PBEsol predicts that zirconium disilicide (ZrSi₂) (Fddd) ((001) plane strained biaxially by +3%) has a volume per atom of 17.0 Å^3/atom. Experimentally, unstrained ZrSi2 (Cmcm) has a volume of 16.71 Å³/atom (diffraction).
WC gives CrVO3 (R32) a calculated E_gap of 0.00 eV.
r²SCAN+rVV10 predicts that C40 niobium disilicide (remark: doubtful: it includes the strain energy of another functional's geometry) has an E_form of -0.55 eV/atom. In experiments on it, the formation enthalpy is -32.1 kcal/mol (298 K).
GW (G0W0 from PBE) predicts that boron antimonide (BSb) (F4̄3m) has a calculated E_gap of 1.13 eV.
r2SCAN gives germanium monotelluride (GeTe) (F4̄3m) a volume per atom of 37.5 Å^3/atom. Experiment gives GeTe (Fm-3m) a volume of 27.27 Å³/atom (diffraction).
PBEsol gives In₅GaP₆ (P3m1) (ε_[0001] = -0.75%, uniaxial) an a-axis lattice constant of 4.114 Å, a lattice parameter c of 19.98 Å, a mass density of 4.703 g cm⁻³, an average nearest-neighbor distance ⟨dNN⟩ of 2.492 Å, a d_min(Ga–first shell) of 2.347 Å and a d_max from Ga to its first coordination shell of 2.468 Å.
PBEsol predicts that a freestanding sheet of WReS₄ has a N(E) within ~0.2 eV of EF of 0.483 states/eV per atom.
LDA predicts that YCd2Ge2 (P-3m1) has a N(E) within ~0.2 eV of EF of 0.343 states/eV per atom.